Computed values

SCAN gives tetragonal LiTaN2 (space group I-42d) a calculated electronic band gap of 2.39 eV.
HSE06 gives tetragonal CaIrSn (space group P4/nmm) ((001) in-plane biaxial strain of +3%, no out-of-plane cell relaxation) a calculated electronic band gap of 0.00 eV.
HSE06 gives Mg2Zn2SSe3 (space group P3m1) a calculated electronic band gap of 2.70 eV.
r²SCAN gives monoclinic Ga2SeTe2 (space group Cm) a calculated electronic band gap of 1.51 eV. Experiment gives Ga2SeTe2 (defect zincblende, vacancies without long-range order, F-43m) a band gap of 1.27 eV (optical transmission and reflectance).
HSE06 gives monoclinic ordered K1.5Na0.5N2I (space group Cm) a calculated electronic band gap of 0.00 eV.
SCAN gives Na2MgSbH (space group P4/mmm) a calculated electronic band gap of 0.00 eV.
PBEsol predicts that tetragonal ordered CuIn0.5Ga0.5Se2 (space group I-4) (+2% uniaxial deformation along [110]) has a calculated electronic band gap of 0.00 eV.
GLLB-SC gives tetragonal magnesium germanium phosphide (space group I-42d) a calculated electronic band gap of 2.52 eV. In experiments on MgGeP2 (sphalerite, F-43m), the band gap is 2.0 eV.
AM05 predicts that tetragonal Ba3AlO5 (space group I4/mcm) has a calculated electronic band gap of 0.00 eV.
HISS predicts that cubic NbRu2Al (space group Fm-3m) (remark: doubtful) has a calculated electronic band gap of 0.58 eV.
PBE0 predicts that CdZnSi2As4 (space group I-4) (+2% biaxial strain in the (100) plane, other dimensions held) has a calculated electronic band gap of 2.03 eV.
HSE06 predicts that hexagonal Zr3RhGa5 (space group P-62m) has a calculated electronic band gap of 0.00 eV.